Simulation summary

formula  space group  system  functional  remark  result  observed
tetragonal CuGa4AlTe8  P-42m, #111  uniaxial [001] strain of -1.5%  hybrid DFT (HSE06)  -  theoretical min. direct gap 1.112 eV; optical transition energy (median) 4.729 eV  -
NbCoCu4  F-43m  -  SevenNet-l3i5 (machine-learned potential)  -  mean atomic volume 13 Å3/atom  -
orthorhombic Hg8SeTe7  Pmm2, #25  -  PET-OMAD-S (machine-learned potential)  without LO-TO splitting  highest phonon wavenumber at q = 0 (without LO–TO splitting) 153 cm^-1  -
orthorhombic Mn3Ir13  Amm2, #38  -  r²SCAN+rVV10  not the ground state  magnetization M 0.6 Bohr magnetons per atom  -
monoclinic MgZnSnO4  Cm, #8  -  HSE06+BSE  -  589 nm reflectivity 10.56 %; refractive index at 589 nm 1.963  -
tetragonal HfTa2N  P4/nmm, #129  -  AM05  doubtful: it includes the strain energy of another functional's geometry  enthalpy of formation -0.9 eV atom⁻¹  -
orthorhombic Zr4C2NO  Cmmm, #65  -  BEEF-vdW  -  N(E) within ~0.4 eV of EF 0.290 states/eV per atom  -
NaScSn2O6  R3  -  DFT (PBEsol)  -  mean atomic volume 12 Å3/atom  -
rhombohedral CdCo3O4  R-3m, #166  -  PBEsol+SOC  -  magnetization M 0.0 Bohr magnetons per atom  -
monoclinic Si  C2/m, #12  -  DFT (PBEsol)  -  lowest optical phonon frequency at Γ (imaginary shown as negative) 71.91 cm^-1  -
triclinic C6H11NO2  P-1, #2  -  r²SCAN+D3(BJ)  -  mean atomic volume 8 Å3/atom  volume 8.07 Å³/atom (293 K, diffraction)
beta-AgGaO2  -  -  rSCAN  doubtful  mh* (harmonic average over directions) 5.214 m_e  -
triclinic C3H6N8  P-1, #2  P = 0.5 GPa  DFT (LDA)  -  theoretical band gap Eg 3.9 eV  -
cubic HfFeRhTl  F-43m, #216  -  r²SCAN-L  -  N(E) within ~0.2 eV of EF 0.331 states/eV per atom; mean magnitude of the group velocity on the Fermi surface 2.393 10⁵ m/s  -
monoclinic Mg2Rh2Ga3  C2/m, #12  -  DFT (r2SCAN)  -  density 6.633 g/cc; mean nearest-neighbour distance 2.553 Å; cell length a 9.489 Å; b-axis lattice constant 3.791 Å; cell parameter along the c axis 6.916 Å; conventional unit-cell parameter β 111.1 degrees  -
Ag  Fm-3m  -  DFT (LDA)  -  N(E) within ~0.2 eV of EF 0.270 states/eV per atom; mean magnitude of the group velocity on the Fermi surface 14.02 10⁵ m/s  -